First-principles data

Compound  Space group  Case  Theory  Remark  Result  lab value
CdAg4As2  R-3m  -  PBEsol  -  density of states within about 0.2 eV of the Fermi level 0.210 states/eV per atom  -
NbPt  P2/m  +2.25% shear strain between [001] and [010]  PBEsol  -  density of states within about 0.2 eV of the Fermi level 0.561 states/eV per atom; energy relative to the unstrained cell 2.489 meV/atom; shear stress 2.221 GPa  -
Y2CBrCl  Cm  Cm order  LDA  doubtful  hole mass (harmonic mean over directions) 1.008 m_e  -
BiSbS3  C2/m  -  r²SCAN+D3(BJ)  -  volume 25.4 Å³/atom  -
Zr4ZnC2Bi  P-6m2  +2% biaxial strain in the (10-10) plane, other dimensions held  r2SCAN  -  mean distance to the nearest neighbour 2.519 Å; shortest distance from Bi to its first shell of neighbours 3.202 Å; longest distance from Bi to its first shell of neighbours 3.461 Å  -
B2 TiPt  Pm-3m  -  HSE06  doubtful: it includes the strain energy of another functional's geometry  energy of formation -0.86 eV/atom  -
Zr3PtS6Se2  P3m1  -3% biaxial strain in the (0001) plane  B3PW91  -  calculated band gap 1.18 eV  -
Hf2CN4  P-3m1  +3% biaxial strain in the (0001) plane  HSE06  -  calculated band gap 3.45 eV  -
Ti2ZrCo3  P4/mmm  on the lattice of Hf2ZrCo3  PBEsol  -  mean distance to the nearest neighbour 2.640 Å; mean distance from the Ti site to its 8 nearest neighbours 2.618 Å  -
C6H4S4  P21/c  at 1.5 GPa  r²SCAN+D3(BJ)  -  volume 12.4 Å³/atom  C6H4S4 (P21/c) at ambient pressure: volume 13.96 Å³/atom (150 K, diffraction)
BePbN2  I-42d  -  r2SCAN  -  elastic Debye temperature 455.4 K  -
In2CN2O2  P63/mmc  -  r2SCAN  -  density 5.707 g/cm³; mean distance to the nearest neighbour 1.735 Å; lattice constant a 3.500 Å; lattice constant c 16.55 Å; mean distance from the In site to its 7 nearest neighbours 2.302 Å  -
Zr2Ti2Zn  Cmmm  on the lattice of Zr2Ti2Ag  LDA  -  density of states within about 0.2 eV of the Fermi level 1.319 states/eV per atom  -
Ir2AgCu3Al2  R3m  -  PBEsol  -  density of states within about 0.2 eV of the Fermi level 0.442 states/eV per atom  -
TaV2MoO6  R3  +0.8% biaxial strain in the (0001) plane  LDA  -  largest spin moment on one atom 1.498 μB  -
Sc2In3YP6  P3m1  -  LDA  -  volume 19.6 Å³/atom  -
CdInBiTe  R3m  -  HSE06  -  energy of formation -0.31 eV/atom  -
CsPdO6Br  P312  +2.25% biaxial strain in the (11-20) plane  HSE06  -  lattice constant a 5.051 Å; lattice constant c 6.991 Å; density 4.542 g/cm³; mean distance to the nearest neighbour 1.956 Å; shortest distance from Pd to its first shell of neighbours 1.978 Å; longest distance from Pd to its first shell of neighbours 1.996 Å  -
Cu4ZnCdSn2S8  C2  +2% biaxial strain in the (001) plane, other dimensions held  r2SCAN  -  calculated band gap 0.28 eV  -
orthorhombic MgSiN2  Pna21  -0.8% uniaxial strain along [001]  PET-OMat-S (machine-learned potential)  -  energy relative to the unstrained cell 0.621 meV/atom; uniaxial stress, positive in tension -2.243 GPa  -
Sr3Al2In4  C2/m  -  r2SCAN  without LO-TO splitting  top optical phonon 262 cm-1  -
C4Cl3CoO4Si  R3  at 1.5 GPa  r²SCAN+D3(BJ)  -  calculated band gap 4.16 eV  -
FeIr4Zn2Sn  P4/mmm  -  PBEsol+SOC  -  net moment 0.53 μB/atom  -
Zr2Pt6B  Fm-3m  -  optB88-vdW  -  lowest optical phonon at the zone centre (negative if imaginary) 29.60 cm⁻¹  -